{"formula": "monoclinic MgSnVO3F3", "sg": "P2_1, monoclinic", "case": "temperature: 300", "xc": "hybrid DFT (HSE06)", "remark": "without scattering by spins", "lattice thermal conductivity in its best direction at 300 K by the Boltzmann equation in HSE06 [W/(m K)]": 17.01, "mean lattice thermal conductivity with one isotope of each element at 300 K by the Boltzmann equation in HSE06 [W/(m K)]": 9.89, "lattice thermal conductivity along a at 300 K by the Boltzmann equation in HSE06 [W/(m K)]": 4.59, "lattice thermal conductivity along b at 300 K by the Boltzmann equation in HSE06 [W/(m K)]": 7.74, "lattice thermal conductivity along c at 300 K by the Boltzmann equation in HSE06 [W/(m K)]": 17.01}
{"formula": "BeB2S4", "sg": "Pc", "xc": "hybrid DFT (HSE06)", "lattice thermal conductivity in its best direction at 300 K by the Boltzmann equation in HSE06 [W/(m K)]": 59.22}
{"formula": "tetragonal Zn4H2SCl4", "sg": "I-4, tetragonal", "case": "temperature: 300", "xc": "hybrid DFT (HSE06)", "lattice thermal conductivity in its best direction at 300 K by the Boltzmann equation in HSE06 [W/(m K)]": 0.77, "mean lattice thermal conductivity with one isotope of each element at 300 K by the Boltzmann equation in HSE06 [W/(m K)]": 0.65, "share of the heat-carrying phonons' scattering that is by four-phonon collisions at 300 K by the Boltzmann equation in HSE06 [%]": 42.7, "free path beyond which half of the heat is carried at 300 K by the Boltzmann equation in HSE06 [nm]": 2.7, "lattice thermal conductivity along a at 300 K by the Boltzmann equation in HSE06 [W/(m K)]": 0.77, "lattice thermal conductivity along b at 300 K by the Boltzmann equation in HSE06 [W/(m K)]": 0.77}
{"formula": "orthorhombic sodium cuprate(III)", "sg": "Pnnm, orthorhombic", "case": "temperature: 300", "xc": "hybrid DFT (HSE06)", "lattice thermal conductivity in its best direction at 300 K by the Boltzmann equation in HSE06 [W/(m K)]": 32.95, "mean lattice thermal conductivity with one isotope of each element at 300 K by the Boltzmann equation in HSE06 [W/(m K)]": 13.80, "share of the heat-carrying phonons' scattering that is by four-phonon collisions at 300 K by the Boltzmann equation in HSE06 [%]": 18.4, "free path beyond which half of the heat is carried at 300 K by the Boltzmann equation in HSE06 [nm]": 14.8, "lattice thermal conductivity along a at 300 K by the Boltzmann equation in HSE06 [W/(m K)]": 3.18, "lattice thermal conductivity along b at 300 K by the Boltzmann equation in HSE06 [W/(m K)]": 4.89}
{"formula": "Heusler Fe2VAl", "case": "temperature: 300", "xc": "hybrid DFT (HSE06)", "lattice thermal conductivity in its best direction at 300 K by the Boltzmann equation in HSE06 [W/(m K)]": 104.75, "mean lattice thermal conductivity with one isotope of each element at 300 K by the Boltzmann equation in HSE06 [W/(m K)]": 117.17, "share of the heat-carrying phonons' scattering that is by four-phonon collisions at 300 K by the Boltzmann equation in HSE06 [%]": 7.0, "free path beyond which half of the heat is carried at 300 K by the Boltzmann equation in HSE06 [nm]": 76.6, "lattice thermal conductivity along a at 300 K by the Boltzmann equation in HSE06 [W/(m K)]": 104.75, "lattice thermal conductivity along b at 300 K by the Boltzmann equation in HSE06 [W/(m K)]": 104.75, "expt.": "thermal conductivity 27 W/(m K) (Heusler, 300 K)"}
{"formula": "tetragonal Sr2CoO2I2", "sg": "I4/mmm, tetragonal", "case": "temperature: 300", "xc": "HSE06+D3", "remark": "without scattering by spins", "lattice thermal conductivity in its best direction at 300 K by the Boltzmann equation in HSE06 [W/(m K)]": 3.60, "mean lattice thermal conductivity with one isotope of each element at 300 K by the Boltzmann equation in HSE06 [W/(m K)]": 2.64, "lattice thermal conductivity along a at 300 K by the Boltzmann equation in HSE06 [W/(m K)]": 3.60, "lattice thermal conductivity along b at 300 K by the Boltzmann equation in HSE06 [W/(m K)]": 3.60, "lattice thermal conductivity along c at 300 K by the Boltzmann equation in HSE06 [W/(m K)]": 0.72}
{"formula": "3C-carborundum", "sg": "F-43m, cubic", "case": "temperature: 300", "xc": "hybrid DFT (HSE06)", "lattice thermal conductivity in its best direction at 300 K by the Boltzmann equation in HSE06 [W/(m K)]": 529.86, "mean lattice thermal conductivity with one isotope of each element at 300 K by the Boltzmann equation in HSE06 [W/(m K)]": 624.31, "share of the heat-carrying phonons' scattering that is by four-phonon collisions at 300 K by the Boltzmann equation in HSE06 [%]": 1.3, "free path beyond which half of the heat is carried at 300 K by the Boltzmann equation in HSE06 [nm]": 570.2, "lattice thermal conductivity along a at 300 K by the Boltzmann equation in HSE06 [W/(m K)]": 529.86, "lattice thermal conductivity along b at 300 K by the Boltzmann equation in HSE06 [W/(m K)]": 529.86, "expt.": "thermal conductivity 4.9 W/(cm K) (β)"}
{"formula": "rhombohedral SnGeSi4", "sg": "R-3m, rhombohedral", "case": "temperature: 300", "xc": "hybrid DFT (HSE06)", "remark": "k-mesh untested", "lattice thermal conductivity in its best direction at 300 K by the Boltzmann equation in HSE06 [W/(m K)]": 49.35, "mean lattice thermal conductivity with one isotope of each element at 300 K by the Boltzmann equation in HSE06 [W/(m K)]": 41.96, "lattice thermal conductivity along a at 300 K by the Boltzmann equation in HSE06 [W/(m K)]": 49.35, "lattice thermal conductivity along b at 300 K by the Boltzmann equation in HSE06 [W/(m K)]": 49.35, "lattice thermal conductivity along c at 300 K by the Boltzmann equation in HSE06 [W/(m K)]": 15.64}
{"formula": "trigonal GaCrF6", "sg": "P312, trigonal", "case": "temperature: 300", "xc": "hybrid DFT (HSE06)", "remark": "without scattering by spins", "lattice thermal conductivity in its best direction at 300 K by the Boltzmann equation in HSE06 [W/(m K)]": 18.22, "mean lattice thermal conductivity with one isotope of each element at 300 K by the Boltzmann equation in HSE06 [W/(m K)]": 13.90, "lattice thermal conductivity along a at 300 K by the Boltzmann equation in HSE06 [W/(m K)]": 11.65, "lattice thermal conductivity along b at 300 K by the Boltzmann equation in HSE06 [W/(m K)]": 11.65, "lattice thermal conductivity along c at 300 K by the Boltzmann equation in HSE06 [W/(m K)]": 18.22}
{"formula": "BeAl2O4", "sg": "Pnma", "case": "temperature: 300, grain: 20", "xc": "hybrid DFT (HSE06)", "lattice thermal conductivity in its best direction at 300 K by the Boltzmann equation in HSE06 [W/(m K)]": 34.78, "mean lattice thermal conductivity with one isotope of each element at 300 K by the Boltzmann equation in HSE06 [W/(m K)]": 28.83, "share of the heat-carrying phonons' scattering that is by four-phonon collisions at 300 K by the Boltzmann equation in HSE06 [%]": 2.8, "free path beyond which half of the heat is carried at 300 K by the Boltzmann equation in HSE06 [nm]": 46.9, "lattice thermal conductivity along a at 300 K by the Boltzmann equation in HSE06 [W/(m K)]": 20.63, "lattice thermal conductivity along b at 300 K by the Boltzmann equation in HSE06 [W/(m K)]": 30.58, "expt.": "thermal conductivity 23 W/(m K) (single crystal, undoped)"}
{"formula": "orthorhombic K7Ba5Cu7O12", "sg": "Amm2, orthorhombic", "xc": "hybrid DFT (HSE06)", "lattice thermal conductivity in its best direction at 300 K by the Boltzmann equation in HSE06 [W/(m K)]": 1.25}
{"formula": "monoclinic Cs2ZnSnS4", "sg": "C2/c, monoclinic", "case": "temperature: 300", "xc": "hybrid DFT (HSE06)", "lattice thermal conductivity in its best direction at 300 K by the Boltzmann equation in HSE06 [W/(m K)]": 0.60, "mean lattice thermal conductivity with one isotope of each element at 300 K by the Boltzmann equation in HSE06 [W/(m K)]": 0.50, "share of the heat-carrying phonons' scattering that is by four-phonon collisions at 300 K by the Boltzmann equation in HSE06 [%]": 15.3, "free path beyond which half of the heat is carried at 300 K by the Boltzmann equation in HSE06 [nm]": 20.9, "lattice thermal conductivity along a at 300 K by the Boltzmann equation in HSE06 [W/(m K)]": 0.60, "lattice thermal conductivity along b at 300 K by the Boltzmann equation in HSE06 [W/(m K)]": 0.57}
{"formula": "cubic SnSi", "sg": "F-43m, cubic", "case": "temperature: 300", "xc": "hybrid DFT (HSE06)", "lattice thermal conductivity in its best direction at 300 K by the Boltzmann equation in HSE06 [W/(m K)]": 88.12, "mean lattice thermal conductivity with one isotope of each element at 300 K by the Boltzmann equation in HSE06 [W/(m K)]": 116.07, "share of the heat-carrying phonons' scattering that is by four-phonon collisions at 300 K by the Boltzmann equation in HSE06 [%]": 16.2, "free path beyond which half of the heat is carried at 300 K by the Boltzmann equation in HSE06 [nm]": 806.2, "lattice thermal conductivity along a at 300 K by the Boltzmann equation in HSE06 [W/(m K)]": 88.12, "lattice thermal conductivity along b at 300 K by the Boltzmann equation in HSE06 [W/(m K)]": 88.12}
{"formula": "orthorhombic ZnPt2O5", "sg": "Pmn2_1, orthorhombic", "case": "temperature: 300", "xc": "hybrid DFT (HSE06)", "lattice thermal conductivity in its best direction at 300 K by the Boltzmann equation in HSE06 [W/(m K)]": 57.03, "mean lattice thermal conductivity with one isotope of each element at 300 K by the Boltzmann equation in HSE06 [W/(m K)]": 30.75, "share of the heat-carrying phonons' scattering that is by four-phonon collisions at 300 K by the Boltzmann equation in HSE06 [%]": 5.6, "free path beyond which half of the heat is carried at 300 K by the Boltzmann equation in HSE06 [nm]": 117.2, "lattice thermal conductivity along a at 300 K by the Boltzmann equation in HSE06 [W/(m K)]": 57.03, "lattice thermal conductivity along b at 300 K by the Boltzmann equation in HSE06 [W/(m K)]": 12.25}
{"formula": "calcite-type scandium orthoborate", "sg": "R-3c, rhombohedral", "case": "temperature: 300, grain: 20", "xc": "hybrid DFT (HSE06)", "lattice thermal conductivity in its best direction at 300 K by the Boltzmann equation in HSE06 [W/(m K)]": 18.76, "mean lattice thermal conductivity with one isotope of each element at 300 K by the Boltzmann equation in HSE06 [W/(m K)]": 18.61, "share of the heat-carrying phonons' scattering that is by four-phonon collisions at 300 K by the Boltzmann equation in HSE06 [%]": 4.8, "free path beyond which half of the heat is carried at 300 K by the Boltzmann equation in HSE06 [nm]": 31.6, "lattice thermal conductivity along a at 300 K by the Boltzmann equation in HSE06 [W/(m K)]": 18.76, "lattice thermal conductivity along b at 300 K by the Boltzmann equation in HSE06 [W/(m K)]": 18.76, "expt.": "thermal conductivity 23 W/(m K) (along c, 300 K, absolute steady-state longitudinal heat flow)"}
{"formula": "tetragonal PtVO4", "sg": "I4_1md, tetragonal", "case": "temperature: 300", "xc": "hybrid DFT (HSE06)", "remark": "without scattering by spins", "lattice thermal conductivity in its best direction at 300 K by the Boltzmann equation in HSE06 [W/(m K)]": 27.97, "mean lattice thermal conductivity with one isotope of each element at 300 K by the Boltzmann equation in HSE06 [W/(m K)]": 21.83, "lattice thermal conductivity along a at 300 K by the Boltzmann equation in HSE06 [W/(m K)]": 18.67, "lattice thermal conductivity along b at 300 K by the Boltzmann equation in HSE06 [W/(m K)]": 18.67, "lattice thermal conductivity along c at 300 K by the Boltzmann equation in HSE06 [W/(m K)]": 27.97}
{"formula": "monoclinic Mg2ZnV2O8", "sg": "P2_1, monoclinic", "xc": "hybrid DFT (HSE06)", "lattice thermal conductivity in its best direction at 300 K by the Boltzmann equation in HSE06 [W/(m K)]": 2.98}
{"formula": "monoclinic Be2Ge5N8", "sg": "P2_1/m, monoclinic", "case": "temperature: 300", "xc": "hybrid DFT (HSE06)", "lattice thermal conductivity in its best direction at 300 K by the Boltzmann equation in HSE06 [W/(m K)]": 63.64, "mean lattice thermal conductivity with one isotope of each element at 300 K by the Boltzmann equation in HSE06 [W/(m K)]": 61.03, "share of the heat-carrying phonons' scattering that is by four-phonon collisions at 300 K by the Boltzmann equation in HSE06 [%]": 1.4, "free path beyond which half of the heat is carried at 300 K by the Boltzmann equation in HSE06 [nm]": 313.7, "lattice thermal conductivity along a at 300 K by the Boltzmann equation in HSE06 [W/(m K)]": 36.59, "lattice thermal conductivity along b at 300 K by the Boltzmann equation in HSE06 [W/(m K)]": 61.97}
{"formula": "rhombohedral MoBO3", "sg": "R-3c, rhombohedral", "case": "temperature: 300", "xc": "hybrid DFT (HSE06)", "remark": "without scattering by spins", "lattice thermal conductivity in its best direction at 300 K by the Boltzmann equation in HSE06 [W/(m K)]": 37.56, "mean lattice thermal conductivity with one isotope of each element at 300 K by the Boltzmann equation in HSE06 [W/(m K)]": 38.93, "lattice thermal conductivity along a at 300 K by the Boltzmann equation in HSE06 [W/(m K)]": 37.56, "lattice thermal conductivity along b at 300 K by the Boltzmann equation in HSE06 [W/(m K)]": 37.56, "lattice thermal conductivity along c at 300 K by the Boltzmann equation in HSE06 [W/(m K)]": 33.37}
{"formula": "BaGa2SnO6", "sg": "C2/m", "case": "temperature: 300", "xc": "hybrid DFT (HSE06)", "lattice thermal conductivity in its best direction at 300 K by the Boltzmann equation in HSE06 [W/(m K)]": 7.67, "mean lattice thermal conductivity with one isotope of each element at 300 K by the Boltzmann equation in HSE06 [W/(m K)]": 5.98, "share of the heat-carrying phonons' scattering that is by four-phonon collisions at 300 K by the Boltzmann equation in HSE06 [%]": 5.9, "free path beyond which half of the heat is carried at 300 K by the Boltzmann equation in HSE06 [nm]": 15.4, "lattice thermal conductivity along a at 300 K by the Boltzmann equation in HSE06 [W/(m K)]": 7.66, "lattice thermal conductivity along b at 300 K by the Boltzmann equation in HSE06 [W/(m K)]": 6.02}
{"formula": "trigonal tungstia", "sg": "P-3, trigonal", "case": "temperature: 300", "xc": "hybrid DFT (HSE06)", "lattice thermal conductivity in its best direction at 300 K by the Boltzmann equation in HSE06 [W/(m K)]": 7.65, "mean lattice thermal conductivity with one isotope of each element at 300 K by the Boltzmann equation in HSE06 [W/(m K)]": 4.78, "share of the heat-carrying phonons' scattering that is by four-phonon collisions at 300 K by the Boltzmann equation in HSE06 [%]": 6.0, "free path beyond which half of the heat is carried at 300 K by the Boltzmann equation in HSE06 [nm]": 10.7, "lattice thermal conductivity along a at 300 K by the Boltzmann equation in HSE06 [W/(m K)]": 3.33, "lattice thermal conductivity along b at 300 K by the Boltzmann equation in HSE06 [W/(m K)]": 3.33}
{"formula": "trigonal BaMgPdPtO6", "sg": "P-31m, trigonal", "case": "temperature: 300", "xc": "hybrid DFT (HSE06)", "lattice thermal conductivity in its best direction at 300 K by the Boltzmann equation in HSE06 [W/(m K)]": 15.67, "mean lattice thermal conductivity with one isotope of each element at 300 K by the Boltzmann equation in HSE06 [W/(m K)]": 11.77, "share of the heat-carrying phonons' scattering that is by four-phonon collisions at 300 K by the Boltzmann equation in HSE06 [%]": 4.0, "free path beyond which half of the heat is carried at 300 K by the Boltzmann equation in HSE06 [nm]": 26.9, "lattice thermal conductivity along a at 300 K by the Boltzmann equation in HSE06 [W/(m K)]": 15.67, "lattice thermal conductivity along b at 300 K by the Boltzmann equation in HSE06 [W/(m K)]": 15.67}
{"formula": "tetragonal rutile tin(IV) oxide", "case": "temperature: 300", "xc": "hybrid DFT (HSE06)", "lattice thermal conductivity in its best direction at 300 K by the Boltzmann equation in HSE06 [W/(m K)]": 61.11, "mean lattice thermal conductivity with one isotope of each element at 300 K by the Boltzmann equation in HSE06 [W/(m K)]": 49.47, "share of the heat-carrying phonons' scattering that is by four-phonon collisions at 300 K by the Boltzmann equation in HSE06 [%]": 3.4, "free path beyond which half of the heat is carried at 300 K by the Boltzmann equation in HSE06 [nm]": 83.7, "lattice thermal conductivity along a at 300 K by the Boltzmann equation in HSE06 [W/(m K)]": 39.72, "lattice thermal conductivity along b at 300 K by the Boltzmann equation in HSE06 [W/(m K)]": 39.72, "expt.": "thermal conductivity 55 W/(m K) (rutile, in the basal plane)"}
{"formula": "Hf2V2O9", "sg": "Cmce", "case": "temperature: 300", "xc": "hybrid DFT (HSE06)", "lattice thermal conductivity in its best direction at 300 K by the Boltzmann equation in HSE06 [W/(m K)]": 4.26, "mean lattice thermal conductivity with one isotope of each element at 300 K by the Boltzmann equation in HSE06 [W/(m K)]": 3.77, "share of the heat-carrying phonons' scattering that is by four-phonon collisions at 300 K by the Boltzmann equation in HSE06 [%]": 10.4, "free path beyond which half of the heat is carried at 300 K by the Boltzmann equation in HSE06 [nm]": 23.7, "lattice thermal conductivity along a at 300 K by the Boltzmann equation in HSE06 [W/(m K)]": 4.26, "lattice thermal conductivity along b at 300 K by the Boltzmann equation in HSE06 [W/(m K)]": 3.66}